First-principles data

When trigonal Ba3ZrTi2O9 (P-3m1, No. 164) is calculated with hybrid DFT (HSE06), the calculated E_g (direct) is 3.792 eV. We ran hybrid DFT (HSE06) on monoclinic K2PbI4 (C2/m, No. 12) and found that its calculated E_g (direct) is 3.349 eV. We ran M05 on GaAlN2 (P-4m2) (at 5 GPa) and found that its calculated E_g (direct) is 5.283 eV. When tetragonal MoSnS4 (I-4, No. 82) (using the HfSnS4 cell parameters) is calculated with evGW0@PBEsol (remark: doubtful), the calculated E_g (direct) is 0.834 eV. When hexagonal CsScS2 (P6_3/mmc, No. 194) is calculated with DFT (LDA), the calculated E_g (direct) is 2.318 eV. We ran LDA+U on tetragonal Mg2Hg2ZnS5 (I-4m2, No. 119) and found that its calculated E_g (direct) is 1.003 eV. When tetragonal MgLuNO (P4/mmm, No. 123) is calculated with LAK, the calculated E_g (direct) is 1.665 eV. When CdZnGeO4 (Imma) is calculated with GW (G₀W₀@r2SCAN), the calculated E_g (direct) is 2.253 eV. We ran hybrid DFT (HSE06) on orthorhombic RbCaAuS2 (Cmme, No. 67) and found that its calculated E_g (direct) is 3.510 eV. When unstrained MgSe (zincblende, F-43m) is measured, the band gap is 4.0 eV. We ran DD-r2SCANH on zinc-blende magnesium selenide (F-43m, No. 216) ((110) in-plane biaxial strain of +2%) and found that its calculated E_g (direct) is 4.204 eV. We ran DFT (LDA) on cubic K2NaSb (F-43m, No. 216) and found that its calculated E_g (direct) is 0.962 eV. We ran HSE12s+SOC on cubic Cs2RbAsF6 (Fm-3m, No. 225) and found that its calculated E_g (direct) is 5.973 eV. We ran HSEsol on RbHS (P21/m) (on the lattice of CsHS) and found that its calculated E_g (direct) is 3.857 eV. As measured, Cu2InGaSe2S2 (alloy, I-42d) has a band gap of 1.56 eV (nanostructure, 295 K, optical absorption). We ran MS1 on orthorhombic Cu2InGaSe2S2 (Fmm2, No. 42) and found that its calculated E_g (direct) is 0.314 eV. When rhombohedral ordered SnS1.75Se0.25 (R3m, No. 160) (at 3 GPa) is calculated with hybrid DFT (HSE06), the calculated E_g (direct) is 1.708 eV. We ran DFT (r2SCAN) on monoclinic Ag2Pb2S3 (C2/m, No. 12) (using the Na2Pb2S3 cell parameters) and found that its calculated E_g (direct) is 1.318 eV. We ran hybrid DFT (HSE06) on orthorhombic Sc4GaAlN6 (Amm2, No. 38) and found that its calculated E_g (direct) is 1.717 eV. In the lab, MgAl2S4 (Pnma) shows an optical gap of 4.33 eV (at 13 K, by optical absorption, on a single crystal). We ran DFT (r2SCAN) on tetragonal magnesium thioaluminate (P-42m, No. 111) and found that its calculated E_g (direct) is 3.634 eV. We ran r2SCANh on tetragonal Cu3Sc3SiSe8 (P-4, No. 81) ((001) in-plane biaxial strain of -1.2%) and found that its calculated E_g (direct) is 2.343 eV. We ran hybrid DFT (HSE06) on monoclinic Cu2HgTiSSe3 (Cm, No. 8) (sheared by +1.5% between the [001] and [010] axes) and found that its calculated E_g (direct) is 1.241 eV. When TaNbAs2O10 (Amm2) (on the lattice of TaNbV2O10) is calculated with WC, the calculated E_g (direct) is 2.693 eV. We ran DFT (LDA) on tetragonal ordered AlP0.5Sb0.5 (I-42d, No. 122) and found that its calculated E_g (direct) is 1.091 eV. When trigonal ZrSSe (P3m1, No. 156) ((0001) in-plane biaxial strain of +2%) is calculated with DFT (LDA), the calculated E_g (direct) is 0.978 eV. When trigonal FrRbAg2Te2 (P-3m1, No. 164) is calculated with hybrid DFT (HSE06), the calculated E_g (direct) is 1.201 eV.